According to DFT-LDA, Cu in Fm-3m (+3% uniaxial strain along [001]) has a volume of 11.0 Å³/atom. When unstrained Cu (Fm-3m) is measured, the volume is 11.81 Å³/atom (diffraction). At the MS2 level, tetragonal VIr shows a theoretical band gap of 0.00 eV. At the DFT (PBEsol) level, orthorhombic dicesium oxide in Pnnm, #58 shows a volume of 31.7 Å³/atom. As measured, Cs2O (R-3m) has a volume of 33.10 Å³/atom (diffraction). According to SevenNet-0 (machine-learned potential), SrPbO3 in I4/mcm (remark: without LO-TO splitting) has a highest zone-center phonon frequency of 591 cm-1. According to vdW-DF-cx, SrMgSi4 in P6/mmm has a formation energy of -0.18 eV/atom. According to LAK, tetragonal LiZrPdIn in P4/nmm, #129 (remark: doubtful: it includes the strain energy of another functional's geometry) has a formation energy of -0.38 eV/atom. At the r2SCAN+D3(BJ) level, triclinic C6H5FN2 in P-1, #2 (at 6 GPa) (remark: doubtful) shows a hole mass (harmonic mean over directions) of 3.205 m_e. At the PET-OMat-S (machine-learned potential) level, cubic TaRhCoZn in F-43m, #216 shows a volume of 14.1 Å³/atom. According to TPSS, Na2Mg2AsP in P-4m2 has a volume of 22.4 Å³/atom. At the PET-OMat-S (machine-learned potential) level, Zr2Te in P63/mmc (on the lattice of Ti2Te) shows a shear modulus (Hill average) of 60.05 GPa, a Young's modulus (Hill average) of 163.2 GPa, an elastic constant C11 of 230.3 GPa, an elastic constant C12 of 162.6 GPa, an elastic constant C13 of 154.3 GPa and an elastic constant C33 of 352.1 GPa. At the HSE03 level, orthorhombic PbZrSe3 in Pnma, #62 shows a theoretical band gap of 1.40 eV. At the r2SCAN meta-GGA level, hexagonal Fe6GaGe in P-6m2, #187 shows a lattice constant a of 5.171 Å, a lattice constant c of 4.224 Å, a density of 8.105 g/cm³ and a mean distance to the nearest neighbour of 2.508 Å.